First-principles data

FrAg2CuS2 (C2/m) by r2SCAN -> B_0 12 GPa
At3P (R-3, #148), fixed AsAt3 cell by rev-vdW-DF2 -> calculated E_g 1.4 eV
CoHfPtZr (F-43m, #216) by optB88-vdW -> total magnetic moment per atom 0.1 μ_B/atom
naphthalene (C10H8) (P21/c, #14), P = 1 GPa by r²SCAN+D3(BJ) -> m_e* 2.89 m_0
BrCa4ClH6 (C2/m, #12), uniaxial strain ε = +1.5% along [010] by r2SCAN -> calculated E_g 2.1 eV
MgZnC2N4 (R-3m) by LDA -> m_e* 0.83 m_0
C18H14O2S2 (P-1, #2), P = 2 GPa by rVV10 -> directional harmonic mean hole mass ⟨1/m_h*⟩⁻¹ 1.350 m_0
Au2CoCuIn (P3m1, #156) by PBEsol -> mean atomic volume 17 Å3/atom
Nb2Mo5Co (Pmmm) by HISS -> total magnetic moment per atom 0.2 μ_B/atom
NbS2Se2Sn (R3m, #160), P = 3 GPa by r²SCAN+D3(BJ) -> unit-cell edge length a 3.489 Å, c lattice constant 35.65 Å, density ρ 5.748 g/cm³, mean nearest-neighbour (NN) spacing 2.563 Å, average Nb-site bond length (6 nearest neighbors) 2.550 Å
Hf2Nb2CN (P3m1) by MACE-MPA-0 (machine-learned potential) -> formation energy per atom -0.8 eV per atom
CeCu2LaSi2 (P-6m2, #187) by PBEsol+SOC -> average DOS within approximately ±0.4 eV of the Fermi level 1.652 states/eV per atom, largest on-site spin moment 0.453 μ_B, magnitude of the largest atomic orbital magnetic moment 0.228 μ_B
FeB (Pnma), spins parallel by r2SCAN -> total magnetic moment per atom 1.0 μ_B/atom; vs measured: FeB (FeB type, Pnma): saturation moment per atom = 0.56 μB (bulk magnetic measurements)
Al2MgO6Sn (P-3m1, #164) by r²SCAN+D3(BJ) -> m_e* 0.45 m_0
CO2 (Cmce), at 4 GPa by r²SCAN+D4 -> mean atomic volume 11 Å3/atom; vs measured: CO2 (Pa-3) at ambient pressure: volume = 14.82 Å³/atom (150 K, diffraction)
CsLaS2 (R-3m), +1.6% biaxial strain in the (11-20) plane by PBEsol (remark: doubtful) -> m_e* 0.56 m_0
post-perovskite magnesium metasilicate by r2SCAN -> mean atomic volume 8 Å3/atom; vs measured: MgSiO3 (Pbca): volume = 10.39 Å³/atom (diffraction)
Ge2HfO8Si (Pmmm, #47), fixed Ge2TiSiO8 cell by LDA -> m_e* 0.56 m_0
LaNi2Al2 (P4/nmm) by MS0 (remark: doubtful: it includes the strain energy of another functional's geometry) -> formation energy per atom -0.5 eV per atom
CaCu (Pm-3m, #221), fixed CaZn cell by r2SCAN -> average DOS within approximately ±0.2 eV of the Fermi level 0.793 states/eV per atom, ⟨v_F⟩ 5.982 10⁵ m/s, G_Hill 15.71 GPa, aggregate Young's modulus Y (VRH) 39.55 GPa, stiffness matrix element C11 50.03 GPa, stiffness matrix element C12 15.91 GPa
HgPb5Se6 (C2/m, #12), +0.75% isotropic strain within the (001) plane by PET-OMAD-S (machine-learned potential) -> strain-induced change in total energy 0.482 meV/atom, avg. in-plane stress (+ = tension) 0.372 GPa
Bi2LaPb (P4/mmm, #123) by r2SCAN -> G_Hill 13.79 GPa, aggregate Young's modulus Y (VRH) 38.04 GPa, stiffness matrix element C11 60.67 GPa, stiffness matrix element C12 42.83 GPa, stiffness matrix element C13 50.56 GPa, stiffness matrix element C33 70.53 GPa
NbSeS (R-3m) by r²SCAN+D3(BJ) -> mean atomic volume 21 Å3/atom
titanium(IV) selenide (TiSe2) (P42/mnm, #136) by r2SCAN -> density ρ 5.009 g/cm³, mean nearest-neighbour (NN) spacing 2.492 Å, unit-cell edge length a 6.182 Å, c lattice constant 3.571 Å, average Se-site bond length (3 nearest neighbors) 2.539 Å; vs measured: TiSe2 (hexagonal, P-3m1): density = 5.26 g/cm³
CsRbHg2SbP (P-3m1) by AM05 -> B_0 28 GPa
Ga2HgNiSr (P4/mmm, #123) by r2SCAN -> density ρ 7.451 g/cm³, mean nearest-neighbour (NN) spacing 2.550 Å, unit-cell edge length a 4.631 Å, c lattice constant 5.054 Å, average Ni-site bond length (6 nearest neighbors) 2.386 Å
Sc2InN (R-3m), +2% uniaxial strain along [0001] by PBEsol -> mean atomic volume 17 Å3/atom
C12H8AgN5O3 (C2, #5), P = 3 GPa by HSE06+D3(BJ) -> mean atomic volume 9 Å3/atom; vs measured: C12H8AgN5O3 (C2) at ambient pressure: volume = 11.46 Å³/atom (293 K, diffraction)
As3Ga2In4Sb3 (P-4m2, #115) by PBEsol -> stiffness matrix element C44 31.55 GPa, ν_H 0.294, hardness (Vickers, empirical estimate) 3.690 GPa, longitudinal sound speed in the polycrystalline material 3.868 km s⁻¹, S-wave velocity of the polycrystalline material 2.090 km s⁻¹, Debye temperature derived from elastic moduli 225.0 K
Lu2SSe2 (Immm), -2% uniaxial strain along [001] by r2SCAN -> mean atomic volume 26 Å3/atom
H2LuO2S2Y (Pm, #6), under biaxial strain of +2.4% in the (001) plane, other dimensions fixed by r2SCAN -> directional harmonic mean hole mass ⟨1/m_h*⟩⁻¹ 1.068 m_0, median photon energy of the optical transitions 7.101 eV, strain-induced change in total energy 8.943 meV/atom, avg. in-plane stress (+ = tension) 4.128 GPa
HfTa4C4P (I4/mmm) by r2SCAN -> mean atomic volume 12 Å3/atom